With PBEsol, we obtain for ordered SrHf0.5Ti0.5O3 (Pmm2) (-1.2% biaxial strain in the (001) plane) a longest Ti–X distance (X = first-shell neighbor) of 2.274 Å and a relative change in the (001) interplanar spacing of 1.138 %.

With PBEsol, we obtain for BaS (Fm-3m) (on the lattice of PbS) (remark: doubtful) a mean clamped-ion dielectric constant of 6.300 and a directionally averaged long-wavelength refractive index of 2.510. As measured, unstrained BaS (B1, rock salt, Fm-3m) has a refractive index of 2.155 (at 589 nm). As measured, unstrained BaS (rock-salt, Fm-3m) has an electronic permittivity of 4.64.

Calculations on B2NP (P-6m2) with PBE+D3(BJ) (remark: without LO-TO splitting) yield a top zone-centre optical mode of 1357 cm-1.

With PBEsol, we obtain for HfTi4NbC6 (P3m1) a density of states within about 0.4 eV of the Fermi energy of 0.212 states/eV per atom.

Calculations on hexagonal close-packed Tl (+1% biaxial strain in the (0001) plane) with PBEsol (remark: doubtful: the k-mesh, or the interpolation on it, may be too coarse) yield a min. optical phonon freq. at Γ (imag. as negative) of 32.42 cm-1.

With PBE, we obtain for LaNiHgSi (Cmmm) an average volume per atom of 20.8 Å^3/atom.

With PBEsol, we obtain for Li2TaNbO6 (R-3) (+3% uniaxial strain along [11-20]) a theoretical E_g (direct) of 2.855 eV.

With PBEsol, we obtain for Mn2PdZn (P4/mmm) (remark: not the ground state) a theoretical VBM–CBM gap of 0.00 eV.

With PBE+D3(BJ), we obtain for SnPtS4 (P2/m) (-1% biaxial strain in the (001) plane) an a-axis length of 5.247 Å, a length of lattice vector b of 3.592 Å, a c-axis lattice parameter of 6.279 Å, a crystallographic density D_x of 6.204 g cm⁻³, a mean nearest-neighbour distance of 2.425 Å and a shortest S–neighbor distance in the first coordination shell of 2.396 Å.

With SevenNet-l3i5 (machine-learned potential), we obtain for tetragonal Bi4Ti3O12 (started as I4/mmm) an average volume per atom of 12.9 Å^3/atom. In experiments on Bi4Ti3O12 (Fmmm), the volume is 12.97 Å³/atom (diffraction).

Calculations on InAlO3 (R-3c) (on the lattice of LaAlO3) with PBE+D3(BJ) (remark: without LO-TO splitting) yield a top zone-centre optical mode of 621 cm-1.

With PBE+D3(BJ), we obtain for Ti2S3Se (P3m1) a single-crystal elastic constant C33 of 53.35 GPa, a single-crystal elastic constant C44 of 20.30 GPa and a Poisson's ratio ν_H in the Hill approximation of 0.197.

Calculations on V6PN2 (P-31m) (P-31m order with 33% unlike pairs) with PBE yield a density of states within about 0.4 eV of the Fermi energy of 0.834 states/eV per atom and a relative energy vs. P312 ordering of -15.10 meV atom⁻¹.

With MACE-MPA-0 (machine-learned potential), we obtain for hexagonal diamond Si (P63/mmc) (+3% biaxial strain in the (0001) plane) a total energy per atom referenced to zero strain of 22.58 meV atom⁻¹ and an average in-plane stress (σ_xx + σ_yy)/2 (tensile > 0) of 5.572 GPa.

Calculations on B2 ScAg with vdW-DF-C09 yield a density of states within about 0.2 eV of the Fermi energy of 0.807 states/eV per atom and a mean magnitude of the group velocity on the Fermi surface of 4.536 10⁵ m/s.

Calculations on Cd5Zn3Se8 (Cm) with PBE yield a crystallographic density D_x of 5.278 g cm⁻³, a mean nearest-neighbour distance of 2.560 Å, an a-axis length of 27.95 Å, a length of lattice vector b of 4.247 Å, a c-axis lattice parameter of 7.399 Å and a ∠(a, c) of the conventional cell of 95.28 degrees.